Simulation summary

| compound | symmetry | experiment | theory | remark | result |
|---|---|---|---|---|---|
| schreibersite (Fe3P) | - | ordered moment 1.25 μB (for Fe, neutron diffraction) | rVV10 | - | spin moment of iron 2.15 Bohr magnetons |
| MgO | Fm-3m | shear modulus 130 GPa (periclase, 298 K), Young's modulus 300 GPa (cubic, polycrystal, 293 K), Poisson's ratio 0.18 (cubic), C11 294 GPa (periclase, single crystal, 298 K), C12 92 GPa (single crystal) | rev-vdW-DF2 | - | orientation-averaged shear modulus G 125 GPa; polycrystalline Young's modulus E 295 GPa; Poisson's ratio (polycrystalline average) 0.182; C11 287 GPa; C12 88.6 GPa; C13 88.6 GPa |
| CdI2-type VCl2 | P-3m1 | - | SCAN | - | spin moment of vanadium 2.44 Bohr magnetons |
| filled skutterudite CeFe4P12 | Im-3 | - | r2SCANh | - | magnetic moment 0.00 μ_B/atom |
| orthorhombic LaFeO3 | Pnma | saturation moment per atom 0.0088 μB (orthorhombic perovskite, single crystal, in a saturating field, weak ferromagnetic moment of canted antiferromagnet) | PBE0 | in its own antiferromagnetic order | magnetic moment 0.00 μ_B/atom |
| CeS | Fm-3m | - | rVV10 | - | C33 206 GPa; C44 28.2 GPa; C66 28.2 GPa |
| cubic Sc2O3 | Ia-3 | bulk modulus 198 GPa (single crystal, equation of state) | vdW-DF2 | - | bulk modulus K 160 GPa |
| Y2C electride | R-3m | volume 22.71 Å³/atom (diffraction) | rev-vdW-DF2 | - | V/N 22.5 Å³/atom |
| C15 HfZn2 | Fd-3m | - | LDA | - | formation energy per atom -0.26 eV/atom |
| fluorite ZrO2 | - | band gap 5.8 eV (cubic fluorite, indirect) | r2SCANh | - | calculated energy band gap 4.79 eV |
| fluorite-type LuH2 | - | Debye temperature 361 K | r2SCAN | - | speed of sound (shear) 2.66 km/s; Debye temperature (Θ_D) 398 K |
| CaTa4O11 | P6322 | static permittivity 52.3 (along c, LCR meter) | revPBE+D3 | - | static dielectric constant 43.9 |